| formula | symmetry | case | experimental value | method | remark | result |
|---|---|---|---|---|---|---|
| Zr₂NiP₂ | P6₃/mmc, No. 194 | (11-20) surface, slab thickness = 3.7 Å | - | PBEsol | - | surface energy γ 2.06 J m-2 |
| Ni4ZrTi3 | I4/mmm | - | - | PBEsol | - | mean atomic volume 13.8 A^3/atom |
| CoNi₃Al₄ | P4/mmm, No. 123 | - | - | optB88-vdW | - | average DOS within approximately ±0.4 eV of the Fermi level 0.493 states/eV per atom; near-EF spin polarization -3.51 %; max. atomic spin moment ms 0.515 μ_B |
| MnNi3 | P63/mmc | (0001) surface, 4.0 Å film | - | PBEsol+SOC | - | work function φ 4.78 eV |
| Ag2FeSnSe4 | Pmn21 | - | - | PET-OMat-S (machine-learned potential) | not the ground state | bulk modulus 45 GPa |
| PtAg₃ | Pm-3m, No. 221 | Mg atom occupying an Ag lattice site, 1/24 substitution | - | PBEsol | - | average DOS within approximately ±0.4 eV of the Fermi level 0.308 states/eV per atom |
| SrCaPd₂Ag₂ | Imm2, No. 44 | - | - | HSE06 | - | calculated band gap 0.00 eV |
| silver aluminium sulfide | P3m1, No. 156 | Zr atom occupying an Ag lattice site, 1/9 substitution | undoped AgAlS2 (I-42d): band gap 3.13 eV (single crystal, room-temperature gap) | HSE06 | - | calculated largest energy gap near the Fermi level 1.519 eV; calculated occupied-unoccupied gap 0.542 eV; total magnetic moment per cell 3 μ_B; max. atomic spin moment ms 1.027 μ_B |
| NaScAsPO7 | P1 | - | - | r²SCAN | - | E_f -2.52 eV/atom |
| Ni₂Pd₂Cu | Cmcm, No. 63 | - | - | MACE-MPA-0 (machine-learned potential) | - | GH 60.97 GPa; aggregate Young's modulus Y (VRH) 162.7 GPa; maximum zone-centre vibrational frequency of the computational cell 222.6 1/cm; ΔH_mix relative to Pd₄Cu (I4/mmm) and Ni₄Cu (I4/mmm) 40.96 meV/atom; Poisson's ratio (Hill) 0.334; aggregate compressional wave velocity VP 4.939 km/s |
| Pd₃Cu₂In | Cmmm, No. 65 | (010) surface, slab thickness = 12.3 Å | - | r²SCAN | - | surface energy γ 1.29 J m-2 |
| NiCuZnAl | P4mm, No. 99 | Pb atom occupying an Al lattice site, 1/8 substitution | - | WC | doubtful: it includes the strain energy of another functional's geometry | substitution energy E_sub 2.99 eV |
| Hf2Ta2C3N | Pmmm | neutral Ta vacancy, 32-atom cell, from the pure elements | - | r²SCAN | - | defect formation energy 3.76 eV |
| CaAu₃Zn₃ | - | film, in (0001) orientation,, with a thickness of about 10 Å, orientation given in the ordered crystal's own axes | - | PBEsol | - | average DOS within approximately ±0.2 eV of the Fermi level 0.339 states/eV per atom |
| beta-tungsten diphosphide | - | - | band gap 0 eV (a metal, no gap) | GAM | - | calculated band gap 0.00 eV |
| La₃NiAl₅ | P31m, No. 157 | neutral Al vacancy (6-fold site), 27-atom cell, μi = μi(pure element) | - | r²SCAN | - | defect formation energy 1.76 eV |